Simulation summary

Q: What does DFT (r2SCAN) give for olivine-type Ca2SiSe4?
A: The volume is 28 Å³ per atom.

Q: What does DFT (r2SCAN) give for ordered ScSe0.8S0.2 (R-3m)?
A: The volume is 20 Å³ per atom.

Task: estimate the hybrid DFT (HSE06) result for Sr(N3)2 (Fddd).
Answer: volume 15 Å³ per atom

Q: What does hybrid DFT (HSE06) give for Pb2TeO5 (C2/c)?
A: The volume is 15 Å³ per atom.
Experiment gives it a volume of 14.66 Å³/atom (diffraction).

Q: What does r2SCAN+rVV10 give for Nb3B3C (Cmcm)?
A: The volume is 10 Å³ per atom.
Experimentally, it has a volume of 10.47 Å³/atom (diffraction).

Q: What does DFT (r2SCAN) give for NiVO4 (Cmcm)?
A: The volume is 11 Å³ per atom.

Task: estimate the DFT-PBEsol result for Ti2Pd2Au (Cmcm).
Answer: volume 16 Å³ per atom

Task: estimate the DFT (r2SCAN) result for Y3InN (Pm-3m).
Answer: volume 22 Å³ per atom

Q: What does r2SCAN+rVV10 give for Ruddlesden-Popper Ba2ZrS4?
A: The volume is 28 Å³ per atom.

Task: estimate the r2SCAN+rVV10 result for La2O (R-3m).
Answer: volume 25 Å³ per atom

Task: estimate the r2SCAN+rVV10 result for fluorosulfonyl azide (Cc).
Answer: volume 14 Å³ per atom

Q: What does DFT (r2SCAN) give for ordered Hf0.5Zr2.5C2 (C2/m)?
A: The volume is 16 Å³ per atom.

Q: What does hybrid DFT (HSE06) give for hexagonal ErInO3?
A: The volume is 14 Å³ per atom.

Q: What does DFT (r2SCAN) give for Zn2VIO7 (Pc)?
A: The volume is 13 Å³ per atom.
Measurements on it find a volume of 12.99 Å³/atom (293 K, diffraction).

Task: estimate the DFT (r2SCAN) result for Sr5(AsO4)3F (P63/m).
Answer: volume 15 Å³ per atom
Experimentally, Sr5(AsO4)3F (P63/m) has a volume of 15.22 Å³/atom (294 K, diffraction).

Task: estimate the r2SCAN+U result for Cu3SiO4 (I-42m).
Answer: volume 11 Å³ per atom